Computed values

Task: estimate the Boltzmann equation in r2SCAN result for monoclinic Mo2Zn3O9 (P21/m).
Answer: r2SCAN Boltzmann-equation mean phonon linewidth relative to frequency at 300 K 9.46 %

Task: estimate the Boltzmann transport at a constant relaxation time (r2SCAN's bands fitted to HSE06's, with spin-orbit coupling) result for kesterite SnZnAg2Te4 (temperature: 900, bands: hse06, doping: 19).
Answer: S (p = 10¹⁹ cm⁻³, T = 900 K, constant τ) 397 μV/K, conductivity effective mass m*c for 10¹⁹ cm⁻³ p-type doping at 900 K 0.52 m_0, p-type complexity factor Nv*K* at 900 K and p = 10¹⁹ cm⁻³ 1.7, peak thermoelectric power factor (PF) for holes at 900 K with a constant relaxation time of 10 fs 29.9 μW/(cm K²), (S²σ)_max for hole doping along the highest-PF axis (CRTA, τ = 10 fs, T = 900 K) 32.0 μW/(cm K²) and p-type power factor anisotropy at 900 K (best-axis peak over worst-axis value at the same doping) 1.1

Task: estimate the r2SCAN result for the (101) facet of orthorhombic GdLiO2 (Pnma).
Answer: γ_surf 1.06 J m⁻²

Q: What does r2SCAN+rVV10 give for the (103) facet of defect chalcopyrite Ga2ZnS4?
A: The γ_surf is 0.82 J m⁻².

Experiment gives PtTe2 (P-3m1) a volume of 24.43 Å³/atom (diffraction).
Task: estimate the r2SCAN+rVV10 result for moncheite (PtTe2).
Answer: volume per atom 25.0 A^3/atom

Q: What does HSE06+D3 give for rhombohedral Bi2CaSe4 (R-3m)?
A: The net spin moment is 0.00 μ_B/atom.

Q: What does perturbation theory (r2SCAN) give for rhombohedral AlScCO (R-3m) (temperature: 900, bands: hse06, carriers: electrons, doping: 19)?
A: The high-frequency dielectric constant used as input to AMSET is 7.8.

Task: estimate the r2SCAN result for monoclinic Sn3CdCa3 (C2/m).
Answer: density 4.83 g/cm3, energy relative to competing phases 35 meV atom⁻¹, cohesive energy (E_coh) 3.09 eV/atom and total density of states (TDOS) at EF 0.39 per eV per atom

Q: What does HSE06 give for Al4GeO8 (C2/m)?
A: The net spin moment is 0.00 μ_B/atom.

Task: estimate the r2SCAN result for Sr2CuGeSi2 (Pmm2) (spin-orbit: if heavy).
Answer: logarithmic moment ω_log of the Eliashberg spectral function at the r2SCAN level, after any spin-orbit correction 17.7 meV, London magnetic penetration depth of the defect-free crystal (r2SCAN plus any SOC correction) 74 nm, coherence length ξ of the defect-free superconductor from r2SCAN, with any correction for spin-orbit interaction 3904 nm and product λ⟨ω²⟩ of EPC constant and mean square phonon frequency in r2SCAN, with any SOC correction 181 meV²

Q: What does r2SCAN+rVV10 give for the (001) surface of La5SbTe4 (I4/m)?
A: The γ_surf is 0.62 J m⁻².

When ZrSrO3 (Pnma) is measured, the static permittivity is 38 (ceramic, 293 K).
Task: estimate the HSE06 result for orthorhombic ZrSrO3 (Pnma).
Answer: ε(0) 35.7